Simulation summary

Crystal  Symmetry  System  Theory  Remark  Highest optical phonon frequency at Γ [cm-1]  experiment
TiTa4  R-3m  -1.2% (0001) biaxial strain  DFT-PBEsol  without LO-TO splitting  196  -
Ge3C  P-3m1  -  GFN1-xTB (tight binding)  without LO-TO splitting  526  -
VRuNiAu  Pmmm  -  DFT (r2SCAN)  doubtful; without LO-TO splitting  231  -
AgIrCuAl3  P2/m  -  DFT-PBEsol  without LO-TO splitting  358  -
CdZn3S3Te  P3m1  at 1 GPa  MACE-MPA-0 (machine-learned potential)  without LO-TO splitting  306  -
AlSbO4  P3121  -  DFT-PBEsol  without LO-TO splitting  916  -
CsZn4BiAs2  P4/mmm  +2% uniaxial strain along [001]  hybrid DFT (HSE06)  without LO-TO splitting  217  -
Cs2RbTlCl4  I4/mmm  uniaxially strained by -1% along [001]  PBEsol+D3(BJ)  without LO-TO splitting  164  -
Hf2GeN  P63/mmc  -2.4% (0001) biaxial strain  DFT-PBEsol  without LO-TO splitting  570  -
Sr2OS  R-3m  -  DFT (LDA)  without LO-TO splitting  332  -
Cd3ZnTe4  P3m1  -  DFT-PBEsol  without LO-TO splitting  180  -
wolframite NiWO4  -  +3% (100) biaxial strain  hybrid DFT (HSE06)  not the ground state; without LO-TO splitting  901  unstrained NiWO4 (wolframite, monoclinic P2/c): highest zone-centre phonon = 890 cm⁻¹ (powder, Raman spectroscopy)